zinc-blende InAs: theory against experiment

Volume. Calculations give 27.37 Å³/atom with DFT (LDA), 28.63 Å³/atom with PBE+D3(BJ), 29.33 Å³/atom with RPBE+D3, 28.3 Å³/atom with MS2, 28.37 Å³/atom with AM05, 27.91 Å³/atom with r2SCAN0, 28.24 Å³/atom with r2SCANh, 29.94 Å³/atom with B3LYP, 28.4 Å³/atom with PET-MAD (a learned potential that was trained on r2SCAN), at its own relaxed structure and not DFT's, 28.25 Å³/atom with DFT (PBEsol), 28.53 Å³/atom with PET-OMATPES (a learned potential that was trained on r2SCAN), at its own relaxed structure and not DFT's, 28.5 Å³/atom with hybrid DFT (HSE06), 28.39 Å³/atom with PBE0 and 28.13 Å³/atom with r2SCAN+rVV10. In the lab it is 27.79 Å³/atom (diffraction).

C12. Calculations give 44.2 GPa with MS2, 44.4 GPa with hybrid DFT (HSE06), 47.9 GPa with DFT (LDA), 47.8 GPa with r2SCAN+rVV10, 39 GPa with optB88-vdW, 45.9 GPa with PBE0, 41.5 GPa with AM05, 44.47 GPa with DFT (PBEsol), 43.86 GPa with DFT (r2SCAN), 47.2 GPa with r2SCANh, 37.33 GPa with DFT (PBE), 35.8 GPa with B3LYP, 34.4 GPa with BEEF-vdW and 28.7 GPa with BLYP. Experiment gives 45.3 GPa (cubic ZnS structure).

TO phonon. Calculations give 208 cm⁻¹ with vdW-DF-cx, 213 cm⁻¹ with hybrid DFT (HSE06), 181 cm⁻¹ with vdW-DF2, 199 cm⁻¹ with DFT (PBE), 193 cm⁻¹ with RPBE, 210 cm⁻¹ with SCAN, 210 cm⁻¹ with DFT (r2SCAN), 213 cm⁻¹ with r2SCAN+D4, 204 cm⁻¹ with vdW-DF3-opt2, 209 cm⁻¹ with DFT (PBEsol), 209 cm⁻¹ with MS2, 215 cm⁻¹ with DFT (LDA), 209 cm⁻¹ with PET-OMAD, harmonic, on a structure that the potential relaxed and DFT didn't and 215 cm⁻¹ with PBE0. Experiment gives 217 cm⁻¹ (zincblende), 6.57 THz, or 219 cm⁻¹ (cubic), 217.3 cm⁻¹ (Raman) and 215 cm⁻¹ (zincblende, 298 K, infrared reflectivity).